Computed values

Q: What does DFT (r2SCAN) give for Y₃ScO₆ [#148]?
A: The mean atomic volume is 14.1 Å^3/atom.

Q: What does DFT (PBE) give for K₂AgTaS₄ [#70]?
A: The mean atomic volume is 29.2 Å^3/atom.
Experiment gives it a volume of 27.69 Å³/atom (diffraction).

Task: estimate the optB86b-vdW result for NdTe₂Se [#63].
Answer: mean atomic volume 29.0 Å^3/atom
Measurements on it find a volume of 28.31 Å³/atom (diffraction).

Task: estimate the DFT (PBE) result for L10 PtZn [P4/mmm].
Answer: mean atomic volume 14.6 Å^3/atom
In the lab, it shows a volume of 14.40 Å³/atom (diffraction).

Task: estimate the r2SCAN+U result for Sr₆Mn₃O₁₀ [#71].
Answer: mean atomic volume 14.5 Å^3/atom

Q: What does r2SCAN+U give for FeV₂O₅ [#1]?
A: The mean atomic volume is 10.1 Å^3/atom.

Task: estimate the hybrid DFT (HSE06) result for RbPdF₃ [#166].
Answer: mean atomic volume 17.3 Å^3/atom

Task: estimate the DFT (r2SCAN) result for GaRuO4 [P2/c].
Answer: mean atomic volume 10.2 Å^3/atom

Task: estimate the DFT (r2SCAN) result for Cs₃AuO [#221].
Answer: mean atomic volume 38.8 Å^3/atom
As measured, Cs3AuO (P63/mmc) has a volume of 37.49 Å³/atom (diffraction).

Q: What does r2SCAN+D4 give for Si2H5Cl3 [P21]?
A: The mean atomic volume is 18.6 Å^3/atom.

Task: estimate the DFT (r2SCAN) result for YAsOSe₂ [#11].
Answer: mean atomic volume 21.5 Å^3/atom

Q: What does r2SCAN+U give for Sr4Co3O9 [Imm2]?
A: The mean atomic volume is 12.7 Å^3/atom.

Task: estimate the DFT (r2SCAN) result for CoPO4 [P3121].
Answer: mean atomic volume 13.5 Å^3/atom

Q: What does DFT (PBE) give for K3BP2 [P42/mnm]?
A: The mean atomic volume is 32.4 Å^3/atom.
As measured, K3BP2 (C2/c) has a volume of 29.20 Å³/atom (diffraction).

Q: What does r2SCAN+rVV10 give for La₂Ru₂Be₃ [#164]?
A: The mean atomic volume is 19.2 Å^3/atom.

Task: estimate the DFT (r2SCAN) result for Sr₃Mg₄Hg₂Ge₆ [#139].
Answer: mean atomic volume 23.8 Å^3/atom

Task: estimate the DFT (r2SCAN) result for CsBaBi [#129].
Answer: mean atomic volume 55.7 Å^3/atom

Q: What does DFT (PBE) give for MoSi₂ [#22]?
A: The mean atomic volume is 13.6 Å^3/atom.
In the lab, MoSi2 (I4/mmm) shows a volume of 13.42 Å³/atom (diffraction).

Task: estimate the DFT (r2SCAN) result for MgZn₂(SO₄)₃ [#82].
Answer: mean atomic volume 15.5 Å^3/atom

Q: What does r2SCAN+rVV10 give for TlBrO₃ [#160]?
A: The mean atomic volume is 17.0 Å^3/atom.

Q: What does DFT (r2SCAN) give for TiFeCoGe [#129]?
A: The mean atomic volume is 12.2 Å^3/atom.

Task: estimate the DFT (r2SCAN) result for ZrV₂H₅ [#141].
Answer: mean atomic volume 7.7 Å^3/atom

Q: What does DFT (PBE) give for Ba₃Zn₂As₄ [#12]?
A: The mean atomic volume is 28.5 Å^3/atom.
In experiments on it, the volume is 28.08 Å³/atom (296 K, diffraction).

Task: estimate the r2SCAN+U result for MnThI₆ [#148].
Answer: mean atomic volume 41.7 Å^3/atom